| Formula | Space group | Case | Functional | Remark | Result | experimental value |
|---|---|---|---|---|---|---|
| rhombohedral LaBiRu2O6 | R32 | P = 7.5 GPa | GGA-PBEsol | - | net moment 0.20 μB per atom | - |
| double perovskite Sr2AlSbO6 | - | P = 15 GPa | GGA-PBE | - | lattice constant a 7.658 Å; density 6.211 g/cm³; mean distance to the nearest neighbour 2.048 Å; shortest distance from Sb to its first shell of neighbours 1.956 Å; longest distance from Sb to its first shell of neighbours 1.956 Å; change in volume -7.794 % | - |
| monoclinic VPt2Se6 | C2/m | -4.5% equibiaxial strain in (001), other strain components zero | PBE+D3(BJ) | - | density of states within about 0.2 eV of the Fermi level 0.445 states/eV per atom; spin polarisation near the Fermi level 65.68 %; largest spin moment on one atom 1.307 μB; energy relative to the unstrained cell 51.98 meV/atom; mean in-plane stress, positive in tension -9.883 GPa | - |
| ordered Sb2S1.5Se1.5 | - | sheet | r²SCAN | doubtful | ionization potential 5.74 eV | - |
| Al2NP | P3m1 | -1.5% biaxial strain in the (10-10) plane | optB86b-vdW | - | volume 14.8 Å³ per atom | - |
| cubic germanium selenide | F-43m | - | rev-vdW-DF2 | - | volume 31.3 Å³ per atom | GeSe (Pnma): volume = 22.91 Å³/atom (diffraction) |
| trigonal LiAgB2Ge2 | P-3m1 | - | r²SCAN | doubtful: it includes the strain energy of another functional's geometry | energy of formation 0.27 eV per atom | - |
| orthorhombic KScZr2O6 | Amm2 | P = 4 GPa | GGA-PBEsol | - | volume 13.5 Å³ per atom | - |
| cubic KNbH3 | Pm-3m | - | RPBE | doubtful: it includes the strain energy of another functional's geometry | energy of formation 0.33 eV per atom | - |
| MnFe2 | P-3m1 | -4.5% biaxial strain in the (0001) plane | LDA | - | lowest optical phonon at the zone centre (negative if imaginary) 171.9 cm⁻¹ | - |
| Ti2WSi2Ge4 | C2 | +1.6% uniaxial strain along [010] | LDA | - | density of states within about 0.2 eV of the Fermi level 0.313 states/eV per atom | - |
| wurtzite MgTe | P63mc | at 1 GPa | GGA-PBEsol | - | change in volume -2.579 % | - |
| rhombohedral Sc4VN5 | R-3m | under +6.75% shear between [11-20] and [0001] | MACE-MPA-0 (machine-learned potential) | - | energy relative to the unstrained cell 22.35 meV/atom; shear stress 9.983 GPa | - |
| Sn4ZrGe3 | P3m1 | - | GFN1-xTB (tight binding) | without LO-TO splitting | top optical phonon 350 cm⁻¹ | - |
| orthorhombic SnIn | Imma | - | vdW-DF2 | doubtful: it relaxed to a cell whose proportions differ from the given one's by over 8% | volume 34.2 Å³ per atom | - |
| CuPt-ordered In0.5Ga0.5As | R3m | -1% (0001) biaxial strain | PET-OMAD-S (machine-learned potential) | - | lowest optical phonon at the zone centre (negative if imaginary) 41.66 cm⁻¹ | - |
| monoclinic ordered Cs0.5K1.5Se3 | Cm | - | PET-MAD-S 1.6 (machine-learned potential) | - | bulk modulus 16 GPa | - |
| rhombohedral HfNb4C5 | R-3m | +2.4% equibiaxial strain in (0001), other strain components zero | GGA-PBE | - | mean distance to the nearest neighbour 2.283 Å; shortest distance from Nb to its first shell of neighbours 2.262 Å; longest distance from Nb to its first shell of neighbours 2.304 Å | - |
| trigonal HfWCN | P3m1 | - | GGA-PBEsol | - | energy of formation -0.72 eV per atom | - |
| trigonal Ti3Se4Te2 | P-3m1 | - | LAK | doubtful: it includes the strain energy of another functional's geometry | energy of formation -0.94 eV per atom | - |
| HfZrO4 | P-4m2 | at 3 GPa | r²SCAN | - | volume 11.0 Å³ per atom | - |
| trigonal ZrSeTe | P3m1 | - | LDA | - | bulk modulus 37 GPa | - |
| tetragonal BaSrZr2O6 | P4/mmm | +3.6% (001) biaxial strain | r²SCAN | - | volume 15.4 Å³ per atom | - |
| matlockite-type BaFBr | P4/nmm | - | PBEsol+D3 | - | mean electron mass 0.53 electron masses | - |
| trigonal Nb3MoCrN5 | P3m1 | - | GGA-PBEsol | - | density of states within about 0.2 eV of the Fermi level 0.445 states/eV per atom | - |
| trigonal SnNCl | P3m1 | -3% strain applied along the [1-100] axis | PBE+D3 | - | theoretical smallest direct gap 0.759 eV | - |
| LaFeSe3 | Pm-3m | on the lattice of LaFeS3 | GGA-PBE | - | mean distance to the nearest neighbour 2.484 Å; mean distance from the Se site to its 2 nearest neighbours 2.294 Å | - |
| SnSi4Ge5 | I-4m2 | - | PET-OMAD-S (machine-learned potential) | - | energy of formation 0.04 eV per atom | - |
| SnGe3Si2N8 | Pm | +1.6% uniaxial strain along [010] | GGA-PBEsol | - | volume 12.4 Å³ per atom | - |
| tetragonal BaAl2TiO6 | P4/mmm | - | MACE-MPA-0+D3(BJ) (machine-learned potential) | - | energy of formation -2.76 eV per atom | - |
| trigonal ordered Ge0.875Si0.125 | P3m1 | -0.75% strain applied along the [11-20] axis | GGA-PBEsol | doubtful: the gap is so narrow that the bands may be crossed or inverted | theoretical band gap 0.04 eV | - |
| monoclinic ordered Hf0.4Ti0.6N | C2/m | +2.25% strain applied along the [001] axis | GGA-PBEsol | - | density of states within about 0.2 eV of the Fermi level 0.393 states/eV per atom | - |